First-principles data

When zirconium on the titanium site (Zr_Ti) (site 2 of 2) in NiS6Ti3 (P-31c, trigonal) (1 out of 12) is calculated with SevenNet-l3i5 (machine-learned potential), the energy of substitution is -0.2 eV. We ran DFT (LDA) on GaIn4 (P-1, triclinic) and found that its N(E) within ~0.4 eV of E_F is 0.422 states/eV per atom. We ran DFT-PBEsol on the (110) surface of Y5Bi4S (I4/m) (6.8 Å film) and found that its N(E) within ~0.2 eV of E_F is 0.433 states/eV per atom. When C2GeNb4Si (P-6m2, hexagonal) is calculated with DFT-PBEsol, the N(E) within ~0.4 eV of E_F is 0.396 states/eV per atom. When Fe8S4SeTe3 (I4mm, tetragonal) is calculated with rev-vdW-DF2, the formation energy is -0.4 eV atom⁻¹. When Ga4N3P (R3m, rhombohedral) is calculated with DFT-PBEsol, the N(E) within ~0.4 eV of E_F is 0.069 states/eV per atom. We ran hybrid DFT (HSE06) on chromium monosilicide (CrSi) (P4/nmm, tetragonal) and found that its N(E) within ~0.4 eV of E_F is 0.279 states/eV per atom. We ran r2SCAN+D3(BJ) on Hf2TiSnS8 (P2/m) and found that its cell parameter a is 8.477 angstrom, its b lattice parameter is 3.579 angstrom, its lattice parameter c is 8.620 angstrom, its density is 4.962 g/cm3, its mean nearest-neighbour (NN) spacing is 2.486 angstrom and its conventional unit-cell parameter β is 93.42 degrees. We ran DFT (r2SCAN) on LaLuSi8Y6 (Cm, monoclinic) and found that its density is 5.021 g/cm3, its mean nearest-neighbour (NN) spacing is 2.714 angstrom, its cell parameter a is 8.619 angstrom, its b lattice parameter is 12.64 angstrom, its lattice parameter c is 6.860 angstrom and its conventional unit-cell parameter β is 108.4 degrees. When a 2D slab of PtS2Se4Ta2 is calculated with AM05, the work function Φ is 5.3 eV. When As3BiGa3In (Cm, monoclinic) is calculated with PET-OMat-S (machine-learned potential), the volume is 27 A^3/atom. When the (110) facet of AgPt (P4/nmm, tetragonal) (5.9 Å thick layer) is calculated with r2SCAN+SOC, the work function Φ is 4.8 eV. We ran hybrid DFT (HSE06) on a (110) film of Ni2AgSi (about 8 Å thick (on the ordered crystal's own axes), with Cu for the outermost Ag) and found that its theoretical band gap is 0.0 eV. When the (110) surface of Pb3SnS2Se2 (P4/mmm) (14.9 Å film) is calculated with hybrid DFT (HSE06), the theoretical smallest valence-to-conduction band gap at the same k-point is 0.734 eV. When Al2PdPt8 (C2/m, monoclinic) is calculated with TM, the N(E) within ~0.4 eV of E_F is 0.713 states/eV per atom. We ran SevenNet-0 (machine-learned potential) on neutral carbon at an interstitial site (C_i) in Al2Au3NiZr2 (P3m1, trigonal) (vs. pure elements, 32 atoms/cell) and found that its formation energy E_f is 1.0 eV. We ran HISS on the (100) facet of CuGa3Ir4 (I4/mmm, tetragonal) (4.2 Å thick layer) and found that its N(E) within ~0.2 eV of E_F is 0.531 states/eV per atom. We ran hybrid DFT (HSE06) on platinum on the cobalt site (Pt_Co) (4-fold site) in Co12Hf2Si7 (P-6, hexagonal) (1 out of 24) and found that its theoretical energy separation between the highest filled and lowest empty states is 0.000 eV. When a neutral native scandium interstitial (Sc_i) in IO6PbSc (P312, trigonal) (supercell size: 27 atoms) is calculated with DFT-PBEsol, the total magnetic moment per cell is 0.999 Bohr magnetons and the maximum local spin moment is 0.128 Bohr magnetons. We ran DFT (r2SCAN) on Ge3Mg4Sr (P4/mmm, tetragonal) and found that its N(E) within ~0.4 eV of E_F is 0.138 states/eV per atom. When silicon on the gallium site (Si_Ga) (site 5 of 5) in AlAs3Ga5N3 (P3m1, trigonal) (1 out of 15) is calculated with DFT (r2SCAN), the cell parameter a is 3.591 angstrom, the lattice parameter c is 17.77 angstrom, the average distance from the dopant atom to the nearest neighboring atom is 1.762 angstrom and the relative change in mean atomic volume is 0.418 %. When Fe3MnNi4 (P2/m, monoclinic) is calculated with PBEsol+DMFT, the largest local d moment surviving at long times in the paramagnet is 2.839 Bohr magnetons and the largest equal-time local magnetic moment of any d shell is 3.188 Bohr magnetons. We ran hybrid DFT (HSE06) on a neutral vacancy on the barium sublattice (V_Ba) (next to 2 Ge, 3 I and 1 Te) in Ba4GeI2Te (P2/m, monoclinic) (supercell size: 32 atoms) and found that its theoretical largest gap near E_F is 0.555 eV, its theoretical energy separation between the highest filled and lowest empty states is 0.555 eV, its total magnetic moment per cell is 2 Bohr magnetons and its maximum local spin moment is 0.469 Bohr magnetons. When the (10-11) facet of Au5In2Sb2 (P-3m1, trigonal) (13.7 Å thick layer) is calculated with DFT (r2SCAN), the N(E) within ~0.2 eV of E_F is 0.420 states/eV per atom. When the (001) facet of ScTi3 (Cmcm, orthorhombic) (9.3 Å thick layer) is calculated with r2SCAN+rVV10 (remark: doubtful: it includes the strain energy of another functional's geometry), the surface energy σ is 2.0 J m⁻². We ran hybrid DFT (HSE06) on silver on the zinc site (Ag_Zn) (site 2 of 2) in MgO3Zn2 (P-3m1, trigonal) (1 out of 16) and found that its theoretical largest gap near E_F is 1.450 eV, its theoretical energy separation between the highest filled and lowest empty states is 0.000 eV, its total magnetic moment per cell is 1 Bohr magnetons and its maximum local spin moment is 0.353 Bohr magnetons. Experiment gives MgO3Zn2 (alloy, P63mc) a band gap of 3.99 eV (film, optical transmission). When AgAuSeSiSrTe3 (P1, triclinic) is calculated with DFT-PBEsol, the speed of sound (shear waves, polycrystal) is 1.128 km s⁻¹ and the Debye temperature from elastic constants is 123.8 K. We ran DFT-PBEsol on a neutral vacancy on the magnesium sublattice (V_Mg) in CMgScY2 (P4/mmm, tetragonal) (vs. pure elements, 40 atoms/cell) and found that its formation energy E_f is 1.6 eV. We ran hybrid DFT (HSE06) on Cr3NPd (R-3m, rhombohedral) (remark: not the ground state; doubtful) and found that its N(E) within ~0.4 eV of E_F is 0.602 states/eV per atom. We ran DFT-PBEsol on MgO4SnZn (Imma, orthorhombic) and found that its formation energy is -2.0 eV atom⁻¹. We ran DFT-PBEsol on CoNi3Mn4 (Im-3m) and found that its formation energy is 0.0 eV atom⁻¹. We ran MACE-MPA-0+D3(BJ) (machine-learned potential) on Cl8Hf3Zr (Cm, monoclinic) (remark: doubtful: it relaxed to a cell whose proportions differ from the given one's by over 8%) and found that its bulk modulus B_0 is 41 GPa.